Simulation summary

rhombohedral Al4CaCdGe2 (R-3m) by PET-OMat-S (machine-learned potential) → average volume per atom 22 Å^3/atom
rhombohedral AlAs6Ga6Sb (R3m) by PET-OMat-S+D3(BJ) (machine-learned potential) → frequency of the lowest Γ-point optical mode (negative values denote imaginary frequencies) 30.69 cm⁻¹
orthorhombic FeS3U (Cmcm) by GGA-PBEsol → total magnetic moment per atom 0.4 μB/atom
tetragonal CdCu4Ni (P4/mmm) by MACE-MPA-0 (machine-learned potential) (remark: doubtful: it relaxed to a cell whose proportions differ from the given one's by over 8%) → E_form 0.1 eV atom⁻¹
hexagonal F3La (P63/mmc), +1% uniaxial deformation along [0001] by PBEsol+D3 → theoretical min. direct gap 6.172 eV [lab value: unstrained F3La (P-3c1): band gap 9.7 eV]
monoclinic Pb8S5SeTe2 (P2/m), +4.5% uniaxial deformation along [001] by SOGGA11 → average volume per atom 28 Å^3/atom
URhAl (P-62m), +2.25% uniaxial strain along [0001], other dimensions held by optB88-vdW → theoretical electronic band gap 0.0 eV [lab value: unstrained URhAl (P-62m): band gap 0 eV (a metal, no gap)]
tetragonal FeHf3 (P4/mmm) by r²SCAN → total magnetic moment per atom 0.2 μB/atom
monoclinic AuBiO2 (C2/m) by SevenNet-l3i5 (machine-learned potential) → E_form -0.7 eV atom⁻¹
monoclinic Co5Cu3O8 (C2/m) by PBE+U → E_form -1.1 eV atom⁻¹
KLaZr2O6 (C2/m) by SevenNet-l3i5+D3(BJ) (machine-learned potential) (remark: without LO-TO splitting) → maximum zone-center phonon frequency (no LO-TO splitting) 753 cm⁻¹
trigonal Mg6SSeTe4 (P3m1), applied [0001]–[11-20] shear of +1.12% by PBEsol+D3 → average electron effective mass 0.22 m_e
rhombohedral Al2In2P3Sb (R3m) by LAK → theoretical min. direct gap 0.326 eV
tetragonal Ag6MgTa (P4/mmm) by SevenNet-0 (machine-learned potential) → elastic stiffness constant C44 27.74 GPa, Poisson's ratio ν_H in the Hill approximation 0.390, isotropic aggregate V_P 3.532 km s⁻¹, v_t (polycrystal) 1.498 km s⁻¹, θ_D^el 192.5 K
trigonal NbS3Se5W3 (P3m1), (0001) biaxial strain, ε = +1% by r2SCAN+D3(BJ) → lattice strain Δd/d_0 of the (0001) planes -0.349 %
CO2 (P42/mnm) by WC (remark: doubtful: it includes the strain energy of another functional's geometry) → energy relative to the Cc phase 968.9 meV atom⁻¹
rhombohedral C2HfSi (R3m), +2.25% uniaxial deformation along [0001] by GGA-PBEsol → threshold energy for strong absorption (10 per micrometer) 1.637 eV, spectral reflectance at 589 nm 37.51 %, n(589 nm) 3.793, extinction coefficient at 589 nm 1.143, n(193 nm) 2.197, extinction coefficient at 193 nm 2.093
Zr2WTi2C5 (R3m), -1% uniaxial strain along [0001] by r²SCAN → average volume per atom 11 Å^3/atom
cubic TaZn7 (Fm-3m), -1.5% uniaxial deformation along [111] by r²SCAN (remark: doubtful) → total energy per atom referenced to zero strain 1.699 meV atom⁻¹
NiAgCu6 (P2/m), at 2.5 GPa by r²SCAN → average volume per atom 12 Å^3/atom
Ti4FeCo3 (I4/mmm), I4/mmm order with 50% unlike pairs by PET-OMat-S (machine-learned potential) → v_t (polycrystal) 3.089 km s⁻¹, θ_D^el 436.4 K
triclinic As3B4GaPSb (P1), P = 3 GPa by PET-OMat-S (machine-learned potential) → average volume per atom 16 Å^3/atom
Ba2CN2H2 (P-3m1) by AM05 (remark: without LO-TO splitting) → maximum zone-center phonon frequency (no LO-TO splitting) 2074 cm⁻¹
Cd2InSbO6 (R3), +0.75% uniaxial strain along [0001] by MACE-MPA-0 (machine-learned potential) → total energy per atom referenced to zero strain 0.288 meV atom⁻¹, uniaxial stress (tension positive) 0.951 GPa
hexagonal TeZr (P-6m2) by r2SCAN-L → density of states within about 0.2 eV of the Fermi energy 0.161 states/eV per atom, ⟨v_F⟩ 2.600 10⁵ m/s
triclinic C14H12N2O4 (P-1) by HSE06+D3(BJ) → theoretical electronic band gap 4.0 eV
tetragonal CoNi4V4 (I4/mmm) by LDA → density of states within about 0.2 eV of the Fermi energy 1.379 states/eV per atom
Pt3AgCd2 (P4/mmm) by GGA-PBEsol → average volume per atom 16 Å^3/atom
VPtTe4 (P2/m) by r2SCAN+D3(BJ) → average volume per atom 26 Å^3/atom
tetragonal AuCs4O2RbS (P4/mmm) by GGA-PBEsol → average volume per atom 35 Å^3/atom
cubic Rh7Sn (Fm-3m) by GFN1-xTB (tight binding) → isotropic aggregate V_P 5.253 km s⁻¹, v_t (polycrystal) 2.821 km s⁻¹, θ_D^el 389.4 K
Ni7Sn (P-6m2) by PBEsol+DMFT → largest paramagnetic-state d-shell local moment at long times 0.326 μ_B, largest instantaneous d-shell magnetic moment 1.045 μ_B, quasiparticle mass renormalisation 2.043